Computed values

ordered NiGe₀.₅Si₀.₅(100) slab [No. 4], 4.6 Å thick film
functional: PBEsol
surface energy: 0.9 J/m²

PtGa(001) slab [No. 198], 9.9 Å thick film
functional: PBE
surface energy: 1.0 J/m²

YPt2Ga2 [I4/mmm], (100) surface, 4.1 Å film
functional: PBE
mean distance to the closest neighbouring atom: 2.525 Å
z_max − z_min of the slab's atomic positions: 3.341 Å
min. internuclear distance: 2.470 Å

Ga₂Al₂SiO₈ [No. 8], Ge substituting for Al (6-fold site), on 1 of 4 sublattice sites
functional: PBE
energy of substitution: 5.6 eV

PbFCl-type zirconium oxide sulfide(101) slab, 9.3 Å thick film
functional: r2SCAN
mean distance to the closest neighbouring atom: 2.272 Å
z_max − z_min of the slab's atomic positions: 10.23 Å
min. internuclear distance: 2.009 Å

ordered In₀.₅Ga₀.₅S [No. 186], 2D sheet, 2-layer stack
functional: HSE06@PBE
calculated Eg^dir: 2.321 eV

Co2Ni2Cu, (001) film, about 12 Å thick (on the ordered crystal's own axes)
functional: PBE
calculated E_gap: 0.0 eV

CdPb3O4 [P4mm], sheet, 2 layers
functional: PET-MAD-S 1.6+D3(BJ) (machine-learned potential)
cleaving energy: 0.4 J/m²

PbSnTe3 [R3m], (11-20) surface, 6.5 Å film
functional: PBE
ionization energy: 4.7 eV

HfSiO₄ (hafnium(IV) silicate) [No. 65], (010) surface, 13.1 Å thick film
functional: PBE
ionization energy: 7.2 eV

Sb₂Te₃ (diantimony tritelluride), neutral Sb monovacancy in a sheet, 35-site supercell
functional: PBE
thickness excluding van der Waals radii: 7.386 Å
mean outward NN displacement Δr around the defect: -0.008 Å
maximum atomic displacement in the host lattice: 0.197 Å

MgGeTi₂O₆ [No. 146]
functional: PBE
hole eff. mass (directional harmonic avg.): 6.379 m_0
modulus of rigidity (Hill average): 38.66 GPa
E_Hill: 106.4 GPa
elastic stiffness c13: 91.30 GPa
elastic stiffness c33: 191.2 GPa
elastic stiffness c44: 35.96 GPa

ordered Ge₀.₂₅Si₀.₇₅ [No. 115]
functional: PET-MAD-S 1.6 (machine-learned potential)
cell volume per atom: 21 Å³/atom

AlN (aluminium nitride), (112̄0) surface, 7.8 Å thick film
functional: PBEsol
electron affinity χ: 3.1 eV
lab value: AlN (wurtzite, P63mc): electron affinity 1.9 eV (298 K)

1T-palladium ditelluride
functional: RPBE
remark: doubtful: it includes the strain energy of another functional's geometry
heat of formation: -0.3 eV per atom
lab value: formation enthalpy -75.75 kJ/mol (298.15 K, solution calorimetry)

wurtzite zinc monoselenide [No. 186], neutral Zn on the Se site, 36-atom cell, Zn-rich growth conditions
functional: PBE
E_f: 2.8 eV

GaAl₂P₃(112̄0) slab [No. 156], 9.7 Å thick film
functional: HSE06@PBE
electron affinity χ: 4.4 eV

MgCuSn(110) slab [No. 216], 8.7 Å thick film
functional: PET-OMAD-S (machine-learned potential)
surface energy: 0.9 J/m²

ordered Mg₀.₂₅Zn₀.₇₅O [No. 160]
functional: HSEsol
calculated Eg^dir: 2.681 eV
lab value: Mg0.25Zn0.75O (alloy, P63mc): band gap 3.83 eV (film, optical absorption)

LiCl (lithium chloride) [No. 71], at a (110) biaxial strain of +1.5%
functional: PBEsol
a-axis length: 3.554 Å
b: 3.632 Å
lattice parameter c: 5.137 Å

CuZnS2 [P3m1]
functional: PBE
heat of formation: -0.5 eV per atom

Nb₃AsP₂ [No. 5]
functional: PBE
a-axis length: 4.793 Å
b: 11.52 Å
lattice parameter c: 7.555 Å
conventional unit cell angle β: 108.0 deg

NbMoSSe₃ [No. 156]
functional: LDA
remark: doubtful
density of states N(E) averaged over approximately EF ± 0.4 eV: 0.378 states/eV per atom

Ge2SiN4 [P21/m]
functional: PBEsol
heat of formation: -0.6 eV per atom

ordered GaSb₀.₂₅P₀.₇₅ [No. 215]
functional: PBE0
calculated E_gap: 1.9 eV

beta-YPS [No. 12]
functional: PBE
cell volume per atom: 13 Å³/atom
lab value: volume 12.91 Å³/atom (100 K, diffraction)

ordered Sn₀.₂₅Si₀.₇₅(112̄0) slab [No. 156], 6.1-Å-thick slab passivated with hydrogen
functional: LDA
remark: doubtful: it includes the strain energy of another functional's geometry
γ (relative to bulk and molecular H₂): 0.028 J/m²

Au₂O₃ (gold sesquioxide) [No. 43], (010) surface, 13.0 Å thick film
functional: PBE
electron affinity χ: 6.3 eV

ordered W₀.₂Mo₀.₈C [No. 38], neutral W on the Mo site (site 2 of 2), supercell size: 30 atoms, reference: pure elements
functional: SevenNet-l3i5 (machine-learned potential)
E_f: -0.1 eV

Nb (columbium), (111) surface, 9.4 Å thick film
functional: optB88-vdW
density of states N(E) averaged over approximately EF ± 0.2 eV: 1.378 states/eV per atom

InGa₂N₃ [No. 156], Ge substituting for In (site 2 of 2), on 1 of 6 sublattice sites
functional: PET-OMAD-S (machine-learned potential)
energy of substitution: -1.0 eV

InCrO2Cl2 [Pmm2]
functional: rev-vdW-DF2
a-axis length: 3.371 Å
b: 3.962 Å
lattice parameter c: 7.959 Å